DFT results

YAgSn in F-43m, #216 by DFT (r2SCAN) => volume per atom 25.2 Å³/atom
LiYH4 in I41/a by DFT (r2SCAN) => volume per atom 10.9 Å³/atom
CsBaTa3Ru8In2Sn5 in Pmmm, #47 by r²SCAN+rVV10 => volume per atom 22.9 Å³/atom
Mg4V2O9 in Ibam by r²SCAN+U => volume per atom 12.8 Å³/atom
Os4GeSi3 in P21 by DFT (r2SCAN) => volume per atom 13.8 Å³/atom
Fe14Ru4IrGa4Te4 in P4/mmm, #123 by DFT (r2SCAN) => volume per atom 15.8 Å³/atom
Ti47CuGe48 in Pm, #6 by DFT (r2SCAN) => volume per atom 15.9 Å³/atom
Ti4Au4C3 in P4/mmm by DFT (r2SCAN) => volume per atom 13.6 Å³/atom
UAu2Al2 in P4/nmm by DFT (r2SCAN) => volume per atom 19.9 Å³/atom
MoOsB4 in P-6m2 by DFT (r2SCAN) => volume per atom 9.2 Å³/atom
Zn8Ge6IrSbO24 in P-1, #2 by r²SCANh => volume per atom 9.5 Å³/atom
Ca5Zn7Mo6O30 in P1 by DFT (r2SCAN) => volume per atom 12.8 Å³/atom
Ca3Al2Hf2SiO12 in I4_122, #98 by DFT (r2SCAN) => volume per atom 12.0 Å³/atom
CsSiTe2 in P4_2/nmc, #137 by DFT (r2SCAN) => volume per atom 44.5 Å³/atom
CoNi2 in Immm by DFT (r2SCAN) => volume per atom 10.5 Å³/atom
Cs2ZrTe3O12 in R-3m, #166 by DFT (r2SCAN) => volume per atom 15.4 Å³/atom
Cu5AuGa2Al4O12 in P2/m, #10 by HSEsol => volume per atom 10.2 Å³/atom
ScHf2NbC3N in Pmma, #51 by DFT (r2SCAN) => volume per atom 11.9 Å³/atom
Sb4Se3 in R-3m, #166 by r²SCAN+rVV10 => volume per atom 28.4 Å³/atom
Al2Ge2O7 in P2_1/c, #14 by DFT (r2SCAN) => volume per atom 11.2 Å³/atom; vs observed: Al2Ge2O7 (C2/c): volume = 11.39 Å³/atom (diffraction)
Ag2CuAsO4 in P1, #1 by r²SCAN+rVV10 => volume per atom 13.2 Å³/atom
CaPb2O2Br2 in Pnma, #62 by r²SCAN+rVV10 => volume per atom 23.9 Å³/atom
KTb2I7 in C2/m, #12 by r²SCAN+rVV10 => volume per atom 45.1 Å³/atom
UO2(SO4) in C2/m, #12 by r²SCAN+rVV10 => volume per atom 14.2 Å³/atom; vs observed: UO2(SO4) (P21/c): volume = 15.08 Å³/atom (diffraction)
Ta32Se5S8 in C2/m by r²SCAN+rVV10 => volume per atom 17.6 Å³/atom
Co15Pt5Cu3Ge in P-3m1 by DFT (r2SCAN) => volume per atom 12.1 Å³/atom
SrCu9In2 in P4/mbm, #127 by DFT (r2SCAN) => volume per atom 15.0 Å³/atom
Pd4ZnAs in Pnma, #62 by DFT (r2SCAN) => volume per atom 15.1 Å³/atom
AuHf18Sn5O48 in P2, #3 by DFT (r2SCAN) => volume per atom 12.2 Å³/atom
YOF in Pnma, #62 by PBE0 => volume per atom 12.3 Å³/atom; vs observed: YOF (R-3m): volume = 13.10 Å³/atom (diffraction)
RbAc2GaSe5 in I4/mcm, #140 by hybrid DFT (HSE06) => volume per atom 30.0 Å³/atom
Ni8Zn3Ga3Sn10 in R3m by DFT (r2SCAN) => volume per atom 17.8 Å³/atom